We ran HSE06@PBE on the (11-20) surface of SrCaF4 [R-3m] (7.9 Å film) and found that its E_vac − E_VBM is 8.46 eV.
When the (311) surface plane of antifluorite Mg₂Ge [Fm3̄m] (film thickness 17.3 Å) is calculated with LAK, the E_vac − E_VBM is 3.82 eV.
When the (110) surface of Sc3InAlN5 [I4mm] (4.4 Å film) is calculated with LDA, the E_vac − E_VBM is 4.04 eV.
We ran vdW-DF2 on a sheet of orthorhombic Nb₂S₅ [Pmmn] (1-layer) and found that its E_vac − E_VBM is 6.55 eV.
We ran GGA-PBE on the (110) surface plane of monoclinic K₂MgMnF₆ [C2/m] (film thickness 6.2 Å) and found that its E_vac − E_VBM is 3.84 eV.
When a sheet of Bi₄TeS₅ is calculated with GGA-PBE, the E_vac − E_VBM is 6.32 eV.
We ran r2SCAN+rVV10 on a sheet of trigonal Sn₂SeS₃ [P3̄m1] (1-layer) and found that its E_vac − E_VBM is 6.78 eV.
We ran GGA-PBEsol on the (010) surface plane of orthorhombic GeSiO₄ [Cmmm] (film thickness 12.3 Å) and found that its E_vac − E_VBM is 7.81 eV.
We ran LDA on a sheet of MoSTe [P63mc] (1 layer) (remark: doubtful) and found that its E_vac − E_VBM is 4.66 eV.
We ran HSE06@PBE on a sheet of monoclinic In₂SeS [Cm] (2 monolayers) (remark: doubtful) and found that its E_vac − E_VBM is 6.17 eV.
When a sheet of monoclinic Mo₃S₅Se [Cm] (2 monolayers) is calculated with HSE06@PBE (remark: doubtful), the E_vac − E_VBM is 5.71 eV.
When a sheet of trigonal ZrSSe [P3̄m1] (4 monolayers) is calculated with PBE+D3(BJ), the E_vac − E_VBM is 5.96 eV.
We ran HSE on a sheet of InGaSe₂ and found that its E_vac − E_VBM is 6.42 eV.
When the (110) surface plane of zinc-blende CdTe (film thickness 4.7 Å) is calculated with revPBE+D3(BJ), the E_vac − E_VBM is 5.32 eV. Experimentally, it has an ionisation energy of 5.8 eV ((110) face).
We ran WC on the (100) surface plane of tetragonal Pb₂SSe [P4/nmm] (film thickness 4.3 Å) and found that its E_vac − E_VBM is 4.67 eV.
We ran HSE06@PBE on the (010) surface of MgSiAs2 [Pna21] (8.4 Å film) and found that its E_vac − E_VBM is 5.75 eV.
We ran HSE on the (010) surface plane of monoclinic YGaAl₂N₄ [C2/m] (film thickness 7.7 Å) (remark: doubtful: the cells may differ in a second way, such as a distortion that only some of them made, so their differences needn't come from the stated change) and found that its E_vac − E_VBM is 4.72 eV.
When the (112̄0) surface plane of hexagonal Mg₂PCl [P6̄m2] (film thickness 4.5 Å) is calculated with PBE0@PBE, the E_vac − E_VBM is 6.20 eV.
When the (112̄0) surface plane of trigonal YScAlN₃ [P3m1] (film thickness 9.5 Å) is calculated with GGA-PBE, the E_vac − E_VBM is 3.10 eV.
We ran HSE on a sheet of HfZrS₄ and found that its E_vac − E_VBM is 6.91 eV.
We ran GGA-PBEsol on a (110) film of HgTe (about 7 Å thick, with selenium in place of the outermost tellurium) and found that its E_vac − E_VBM is 5.43 eV.
When a sheet of As₂Se₃ is calculated with LDA, the E_vac − E_VBM is 5.44 eV.
We ran r²SCAN on a sheet of rhombohedral BiSbTe₃ [R3m] (2 monolayers) (remark: doubtful) and found that its E_vac − E_VBM is 4.86 eV.
When the (101̄0) surface plane of WZ InP (film thickness 14.4 Å) is calculated with HSE, the E_vac − E_VBM is 5.53 eV. Experimentally, InP (F-43m) has an ionisation energy of 5.7 eV (photoemission threshold).